{"compound": "F6K2Sn", "space_group": "P-3m1", "method": "DFT (r2SCAN)", "remark": "without LO-TO splitting", "ω_max(Γ) [1/cm]": 573}
{"compound": "CdLiNaSe2", "space_group": "P3m1", "method": "DFT (r2SCAN)", "remark": "without LO-TO splitting", "ω_max(Γ) [1/cm]": 335}
{"compound": "BeSe4Zn3", "space_group": "P-43m", "method": "r²SCAN+rVV10", "remark": "without LO-TO splitting", "ω_max(Γ) [1/cm]": 455}
{"compound": "Ca2ClSb", "space_group": "R-3m", "method": "r²SCAN+rVV10", "remark": "without LO-TO splitting", "ω_max(Γ) [1/cm]": 213}
{"compound": "Cs2F6Ge", "space_group": "Fm-3m", "method": "DFT (r2SCAN)", "remark": "without LO-TO splitting", "ω_max(Γ) [1/cm]": 598, "observed": "highest zone-centre phonon 614 cm⁻¹ (powder, Raman)"}
{"compound": "Cs2TlAlF6", "space_group": "Fm-3m", "method": "DFT (r2SCAN)", "remark": "without LO-TO splitting", "ω_max(Γ) [1/cm]": 538}
{"compound": "BeSiTe4Tl2", "space_group": "I-42m", "method": "r²SCAN+rVV10", "remark": "without LO-TO splitting", "ω_max(Γ) [1/cm]": 432}